formula & space group & system & theory & remark & result & measured \\
\hline
TiMn2Ga5 & I4/mmm & - & r²SCAN & - & mass density 7.19 g cm⁻³; energy relative to competing phases 10 meV atom⁻¹; cohesive energy per atom 3.47 eV/atom; total density of states (TDOS) at E$_F$ 0.32 per eV per atom & - \\
hexagonal Ge3 Si2 Y3 & P$\bar{6}$2m & - & r2SCAN, from the optical spectrum & - & intraband plasma frequency 3.56 eV & - \\
orthorhombic B5 Bi3 O12 & Pnma & - & HSE06 & - & computed smallest direct gap 4.95 eV & - \\
rhombohedral O1 Sc4 Zr1 (01$\bar{1}$8) & R$\bar{3}$m & - & r²SCAN & - & surface energy per unit area 1.26 J m⁻² & - \\
PbHgSe & Cmme & pH: 7 & a Pourbaix diagram (r2SCAN+rVV10, with tabulated energies of ions and oxides) & - & Pourbaix decomposition energy at pH 7 and 1.23 V 1.85 eV/atom; mole fraction of constituent elements other than O and H leached or evolved as gas at 1.23 V, pH 7 67 %; V(O-containing solid products)/V(parent) at pH 7, E = 1.23 V 0.5 & - \\
tetragonal Be1 Ge1 P2 & I$\bar{4}$2d & - & HSE06+D3 & - & ΔE$_f$ -0.34 eV/atom & - \\
hexagonal Ga1 N2 Sc3 & P6$_3$/mmc & - & isotropic Eliashberg theory in r2SCAN & - & isotropic Eliashberg T$_c$ 5.4 K & - \\
MgInAlS4 & P3m1 & - & HSE06 & - & computed VBM–CBM gap 2.50 eV & - \\
orthorhombic Sb2 Sc3 Se1 & Immm & gap: HSE06, wavelength: 365, period: 100, width: 30, height: 150 & PBEsol, with independent particles & - & optical constant n of the film at a wavelength of 365 nm 2.63; film k at 365 nm 2.27 & - \\
chalcopyrite MgGeP$_2$ & - & - & DD-r2SCANH with spin-orbit coupling & - & computed VBM–CBM gap 2.28 eV & MgGeP2 (sphalerite, F-43m): band gap 2.0 eV \\
hexagonal Cu3 In1 & P6$_3$/mmc & - & r2SCAN, from the optical spectrum & - & intraband plasma frequency 8.39 eV & - \\
trigonal Ca3 N1 & P$\bar{3}$m1 & - & r2SCAN+rVV10 & - & computed VBM–CBM gap 0.00 eV & - \\
MgNiF6 & R-3 & - & r²SCAN & - & total magnetic moment per atom 0.00 Bohr magnetons per atom & - \\
orthorhombic Ca1 O6 Pt3 & Cmmm & - & HSE06 & - & computed VBM–CBM gap 1.11 eV & - \\
cubic Cr4 Cu1 Ga1 Te8 & F$\bar{4}$3m & - & r²SCAN & - & ΔE$_f$ -0.43 eV/atom & - \\
orthorhombic Nb8 O14 Sr1 & Pbam & temperature: 300, mass of: Sr, mass: 30.0 & Boltzmann equation in r2SCAN, with Sr's mass set to 30 & - & relative coherence contribution to the lattice thermal conductivity at 300 K (BTE, r2SCAN, one element's mass changed) 11.68 %; r2SCAN BTE 4ph share of heat-carrying phonon scattering at T = 300 K with mass substitution on one element 8.2 %; mean free path Λ$_{50}$ at which the normalized cumulative κ$_{lat}$ reaches 0.5 (r²SCAN BTE, one element's mass modified, T = 300 K) 36.8 nm; BTE-calculated LTC along the a axis at 300 K using r2SCAN with one element assigned a different mass 3.50 W m⁻¹ K⁻¹; κ$_l$,b (300 K, BTE, r2SCAN, mass substitution on one element) 4.34 W m⁻¹ K⁻¹; r²SCAN Boltzmann transport lattice thermal conductivity κ$_{lat}$ along c at 300 K with an artificial mass for one element 6.26 W m⁻¹ K⁻¹ & - \\
orthorhombic Ba1 Cu1 O2 & Cmcm & - & r2SCAN+U & - & mass density 5.86 g cm⁻³; energy relative to competing phases -25 meV atom⁻¹ & - \\
monoclinic La2 O7 Sn2 & P2$_1$/c & - & r²SCAN & - & ΔE$_f$ -2.62 eV/atom & La2 O7 Sn2 (Fd-3m): formation enthalpy -3091 kJ/mol (drop solution calorimetry with the oxides' enthalpies) \\
Mg2PdIn2 & I4/mmm & - & r²SCAN & - & mass density 6.19 g cm⁻³; energy relative to competing phases 58 meV atom⁻¹; cohesive energy per atom 2.80 eV/atom; total density of states (TDOS) at E$_F$ 0.42 per eV per atom & - \\
rhombohedral Co9 Hf2 Y1 & R$\bar{3}$m & - & r²SCAN & - & volume 13.5 Å³/atom & - \\
rhombohedral C3 N1 Nb2 Zr2 & R$\bar{3}$m & - & r2SCAN, with independent particles & - & film k at 365 nm 1.30; optical constant n of the film at a wavelength of 365 nm 3.21 & - \\
MgBe2Te3 & Cc & - & an optimally tuned hybrid with spin-orbit coupling & - & computed VBM–CBM gap 3.09 eV & - \\
La2Mn2Co15 & R-3m & - & r²SCAN & - & maximum on-site magnetic moment 3.52 Bohr magnetons; volume magnetization μ$_{0M}$ 1.44 T; absolute value of the spin polarization at E$_F$ 44 %; energy advantage of parallel spin alignment over the best alternative arrangement 91 meV per magnetic atom & - \\
AgAlTe2 & I-42d & - & r2SCAN+rVV10 & without LO-TO splitting & ω$_{max}$(Γ) 318 1/cm & - \\
monoclinic C2 N3 Ti8 & C2/m & - & r2SCAN+DMFT at 600 K with no U on the anions & - & conductivity spectral weight from 0 to 0.5 eV in DMFT, normalised to its band-theory value 96 %; daylight transmittance of a 10 nm film of the metal from dynamical mean-field theory 27 %; flat-surface solar absorptivity calculated by DMFT 46 %; DMFT absorption coefficient at 5000 nm 26.8 per μm; reflectance at a wavelength of 5000 nm from dynamical mean-field theory 85 %; paramagnetic gap from the DMFT optics calculation 0.0 eV & - \\
Cu2CdSiSe2S2 & C2 & - & r²SCAN & - & mass density 4.92 g cm⁻³; energy relative to competing phases 12 meV atom⁻¹; cohesive energy per atom 3.61 eV/atom & - \\
MoNi3 & Pmmn & - & PBEsol & - & mass density 9.88 g cm⁻³; energy relative to competing phases -16 meV atom⁻¹; total density of states (TDOS) at E$_F$ 0.80 per eV per atom & - \\
rhombohedral Sb1 Sc5 Te4 & R$\bar{3}$m & - & r2SCAN+rVV10 & - & ΔE$_f$ -1.33 eV/atom & - \\
tetragonal Ag1 Ga1 S4 Zn2 & I$\bar{4}$2m & - & r²SCAN & - & mass density 4.42 g cm⁻³; energy relative to competing phases 10 meV atom⁻¹; cohesive energy per atom 3.36 eV/atom & - \\
monoclinic N5 Sc6 & C2/m & - & r²SCAN & - & r2SCAN electron-phonon resistivity at 300 K in the lowest-resistivity direction, including any SOC correction 16.03 uOhm cm & - \\
monoclinic Bi1 O4 Y1 (0 1 0) & P2/c & - & r²SCAN & - & surface energy per unit area 1.03 J m⁻² & - \\
monoclinic Ca2 Cu1 Pd1 & P2$_1$/m & - & r2SCAN, from the Fermi surface & - & mean intraband plasma frequency 4.19 eV & - \\